Computed values

DFT-r2SCAN gives rubidium magnesium cesium fluoride (RbMgCsF4) in I4mm, tetragonal (constrained to the RbMgTlF4 lattice) a ⟨d_NN⟩ of 2.234 Å and a ⟨d⟩ from the Cs site to its 9 NNs of 2.926 Å.

PET-OMat-S+D3(BJ) (machine-learned potential) predicts that rubidium silver selenide (RbAgSe) in P6_3/mmc, hexagonal has a G_Hill of 17.74 GPa, a VRH Young's modulus of 44.65 GPa, an elastic stiffness c11 of 76.73 GPa, an elastic stiffness c12 of 35.62 GPa, an elastic stiffness c13 of 12.36 GPa and an elastic stiffness c33 of 34.78 GPa.

HISS gives alpha-zinc pyrovanadate (+0.75% [010]/[100] shear strain) a theoretical minimum direct band gap of 4.801 eV.

DFT-r2SCAN gives KHBr2 in C2/c, monoclinic a density of 2.647 g/cm3, a ⟨d_NN⟩ of 2.022 Å, an a-axis length of 10.53 Å, a lattice constant b of 5.561 Å, a lattice parameter c of 9.566 Å and an angle between the a and c axes of the conventional cell of 116.3 degrees.

DFT-HSE06 predicts that AuLi in P213 has a mean atomic volume of 15.5 Å^3/atom.

DFT-HSE06 gives CaZn4O5 in C2/m a ⟨d⟩ from the Ca site to its 6 NNs of 2.291 Å.

optPBE-vdW gives NbPt3 in Pm-3m a mean atomic volume of 16.2 Å^3/atom. In the lab, NbPt3 (P21/m) shows a volume of 15.35 Å³/atom (diffraction).

TASK gives cesium potassium scandium telluride (Cs2KSc3Te6) in C2/m, monoclinic (remark: doubtful) a conduction-band effective mass of 0.79 mₑ.

DFT-PBEsol gives InTl3P2Sb2 in C2, monoclinic a bulk modulus B of 46 GPa.

PET-MAD-S 1.6 (machine-learned potential) predicts that Al2In3Ga3N8 in P3m1 has a formation energy from the elements of -0.62 eV/atom.

AM05 predicts that intermetallic AgPtNiZn in I-4m2, tetragonal has a density of electronic states g(E) within roughly 0.2 eV on either side of the Fermi level of 0.619 states/eV per atom and an average electron speed at the Fermi level of 4.861 10⁵ m/s.

rSCAN gives K2RbCsOI2 in I4mm, tetragonal (remark: doubtful) a harmonic mean of the directional hole effective masses of 2.038 mₑ.